Sr2HfVC2N2 (P63/mmc) by r²SCAN => K0 151 GPa
nickel manganite (P2/m) by r²SCAN+U => K0 143 GPa [expt.: NiMn2O4 (Fd-3m): bulk modulus = 206 GPa]
B2 AuZn (Pm-3m) by r²SCAN => K0 137 GPa [expt.: bulk modulus = 131.5 GPa (single crystal, from measured elastic constants)]
scandium(III) selenide (Fddd) by r²SCAN => K0 52 GPa
Ca(BrO3)2 (P-3) by r²SCAN+rVV10 => K0 34 GPa
CuCdFeSnO5 (Pmn21) by r²SCAN+U => K0 160 GPa
Ca3Fe2C2H (I-4m2) by r²SCAN => K0 55 GPa
Pb2ScOsO6 (C2/m) by r²SCAN => K0 172 GPa